crystal	space group	system	method	remark	calculated lowest direct band-gap energy E_dir [eV]	lab value
Ag5FBr4	I4/mmm	-	PBE+D3(BJ)	doubtful: the gap is so narrow that the bands may be crossed or inverted	1.034	-
Mg3Zn5O8	P3m1	P3m1 order with 25% unlike pairs	PBEsol+D3(BJ)	-	1.244	-
MgZnSc4Se8	F-43m	(001) plane strained biaxially by -3%	LDA	-	0.238	-
InGaAlP3	P3m1	-	PBE+D3(BJ)	-	1.050	-
SnSiO4	Pc	(001) plane strained biaxially by -2%	r2SCAN	-	3.429	-
vacancy-ordered double perovskite Rb2PtI6	-	(001) plane strained biaxially by +3%	HSE06	-	1.214	unstrained Rb2PtI6 (Fm-3m): band gap = 1.33 eV (powder)
rutile-type SiO2	-	shear strain of +6.75% between the [001] and [110] directions	HSE06@PBE	-	7.624	unstrained SiO2 (P42/mnm): optical gap = 8.75 eV (single crystal, 290 K, optical absorption threshold)
Y2O3	P-4m2	-	HSE06	-	3.076	Y2O3 (Ia-3): band gap = 5.6 eV (approximate value)
YTaO4	P-4m2	at 6 GPa	GW (G0W0 from LDA)	-	4.479	YTaO4 (C2/c) at ambient pressure: band gap = 5.0 eV (transmittance)
SnGe3Se3Te	Pm	uniaxially strained by +1.5% along [010]	HSE06@PBE	-	0.985	-
Cd2SeTe	P-4m2	-	HSE06@PBE	-	1.144	-
GeSiO4	Cmmm	uniaxially strained by -2% along [100]	HSE06@PBE	-	4.733	-
Al3SbAs2	P3m1	+2.25% shear strain between [11-20] and [1-100]	HSE06@PBE	-	1.134	-
w-BN	-	(0001) plane strained biaxially by +2%	GW (G0W0 from PBE)	-	9.834	BN (hexagonal layered, P63/mmc): smallest direct gap = 6.36 eV (film, 300 K, photocurrent excitation spectroscopy)
Al2B2N3P	Pmm2	-	HSE06@PBE	-	2.694	-
MoTe2	-	sheet, +1.2% biaxial strain in its plane	PBEsol	-	1.101	-
Zn2SSe	P3m1	-	HSE06	-	2.646	-
HfTiSe4	-	2D form	HSE06	-	0.687	-
Mg5Zn2O7	C2/m	-	HSE03	-	5.057	-
SrMg2Bi2	P-3m1	-	rev-vdW-DF2	-	0.464	-
2H-SiGe	-	uniaxially strained by +1% along [1-100]	LDA	-	0.456	-
Ti4S4Te3Se	-	2D form	HSEsol	-	0.183	-
LaYAl2O6	P4/mmm	-	r2SCAN	-	4.074	-
MgSe	F-43m	on the lattice of MgS	GW (G0W0 from PBE)	-	4.805	unstrained MgSe (zincblende, F-43m): band gap = 4.0 eV
AlBAs2	P3m1	-	HSE06@PBE	doubtful: the step to a band edge, which was taken from another method's bands, may not hold here	0.996	-
GeBi2SeTe3	Imm2	-	LDA	doubtful: the gap is so narrow that the bands may be crossed or inverted	0.099	-
SnGeSb4Te8	-	2D form	HSE03	-	0.924	-
Sr2TiSnO6	Fm-3m	-	optB88-vdW	-	3.215	-
lonsdaleite (C)	P63/mmc	-	LDA	-	4.960	C (diamond, Fd-3m): smallest direct gap = 7.3 eV (298 K)
Al4P2AsSb	Pmm2	(010) plane strained biaxially by -3%	HSE06	-	0.745	-
WMo3S8	Pmm2	on the lattice of WMo3Se8	GLLB-SC	-	1.349	-
rock-salt KI	-	under 3 GPa	LDA	-	4.345	KI (Fm-3m) at ambient pressure: optical gap = 5.8 eV (lowest absorption peak)